When rhombohedral NaBiS2 (R-3m) is calculated with GGA-PBEsol, the V/N is 23.5 Å³/atom.

We ran r2SCAN meta-GGA on orthorhombic GeSi2 (Imm2) ((001) biaxial strain, ε = +0.8%) and found that its V/N is 21.1 Å³/atom.

When rhombohedral TiRuFe2O6 (R3) is calculated with GGA-PBEsol, the V/N is 10.1 Å³/atom.

When tetragonal ThAs2 is calculated with r2SCAN meta-GGA, the V/N is 24.2 Å³/atom. Experimentally, ThAs2 (P4/nmm) has a volume of 23.86 Å³/atom (diffraction).

When In5Ga3P8 (C2) is calculated with SevenNet-l3i5 (machine-learned potential), the V/N is 23.3 Å³/atom.

We ran rev-vdW-DF2 on GeSb2SeTe3 (R3m) (-2.25% uniaxial strain along [11-20]) and found that its V/N is 29.5 Å³/atom.

When Zn4SSe3 (P3m1) is calculated with PET-MAD-S 1.6 (machine-learned potential), the V/N is 22.0 Å³/atom.

We ran PET-OMAD-S (machine-learned potential) on rhombohedral Sn2Si3Ge5 (R3m) (-1.5% uniaxial strain parallel to [0001]) and found that its V/N is 23.8 Å³/atom.

We ran rev-vdW-DF2 on MnPS3 (C2/m) (+0.8% biaxial strain in the (001) plane) and found that its V/N is 20.2 Å³/atom.

We ran PET-OMat-S (machine-learned potential) on tetragonal BiSbO4 (I4_1/a) (5 GPa) and found that its V/N is 13.5 Å³/atom. In experiments on BiSbO4 (C2/c) at ambient pressure, the volume is 12.86 Å³/atom (293 K, diffraction).

We ran r2SCAN meta-GGA on trigonal Cd2SSe (P3m1) and found that its V/N is 27.2 Å³/atom.

When tetragonal SrLaGaO4 (I4mm) is calculated with MACE-MPA-0 (machine-learned potential), the V/N is 13.6 Å³/atom.

We ran PET-OMAD-S (machine-learned potential) on tetragonal InPS4 (I-4) (-3% uniaxial strain parallel to [001]) and found that its V/N is 24.0 Å³/atom. Experimentally, unstrained InPS4 (I-4) has a volume of 23.87 Å³/atom (diffraction).

We ran MACE-MPA-0 (machine-learned potential) on monoclinic CoFe (P2_1/m) and found that its V/N is 11.6 Å³/atom. As measured, CoFe (Pm-3m) has a volume of 11.66 Å³/atom (diffraction).

We ran PET-MAD-S 1.6+D3(BJ) (machine-learned potential) on Bi2Sb4Se2Te7 (Cm) (-1.5% biaxial strain in the (100) plane) and found that its V/N is 31.5 Å³/atom.

We ran GGA-PBEsol on orthorhombic SnAsGe2 (Pmm2) (2 GPa) and found that its V/N is 20.3 Å³/atom.

When orthorhombic W2MoS9 (Cmmm) is calculated with PET-OMAD-S (machine-learned potential), the V/N is 27.0 Å³/atom.

When rhombohedral CdZnTe2 (R3m) is calculated with revPBE+D3(BJ), the V/N is 30.9 Å³/atom.

When rock-salt TiN (Fm-3m) (+3% uniaxial strain along [001]) is calculated with GGA-PBE, the V/N is 9.8 Å³/atom. As measured, unstrained TiN (Fm-3m) has a volume of 9.49 Å³/atom (diffraction).

We ran PBE+D3(BJ) on TaPtS4 (C2/m) (at 4 GPa) and found that its V/N is 17.6 Å³/atom.

When zinc-blende SiGe is calculated with GGA-PBEsol, the V/N is 21.5 Å³/atom.

When orthorhombic Cs2Au2I3Cl3 (Fmm2) is calculated with PET-MAD-S 1.6+D3(BJ) (machine-learned potential), the V/N is 35.1 Å³/atom.

When Mn4SeTe3 (P4mm) (-0.5% biaxial strain in the (001) plane) is calculated with rev-vdW-DF2, the V/N is 24.7 Å³/atom.

We ran PBE+D4 on tetragonal CaNaO2 (P4/mmm) and found that its V/N is 13.8 Å³/atom.

When orthorhombic ZnSiP2 (Fdd2) is calculated with r2SCAN meta-GGA, the V/N is 18.9 Å³/atom.

We ran GGA-PBE on orthorhombic Hf3Nb5C2N6 (Amm2) and found that its V/N is 11.3 Å³/atom.

We ran GGA-PBEsol on HgZnSeTe (P3m1) (-1.5% biaxial strain in the (11-20) plane) and found that its V/N is 28.0 Å³/atom.

We ran DFT-LDA on tetragonal CaPbTi2O6 (P4mm) and found that its V/N is 11.6 Å³/atom.

We ran GGA-PBE on monoclinic Si4C3Ge (Cm) (-3% uniaxial strain parallel to [100]) and found that its V/N is 12.7 Å³/atom.

When SnGe15 (P3m1) is calculated with PET-OMat-S (machine-learned potential), the V/N is 24.7 Å³/atom.

We ran GGA-PBE on orthorhombic CuCo2Ge2 (Pmma) and found that its V/N is 13.0 Å³/atom.

When CaZrCo4Si4 (C2/m) (-1.5% uniaxial strain along [010]) is calculated with PET-OMat-S (machine-learned potential), the V/N is 14.1 Å³/atom.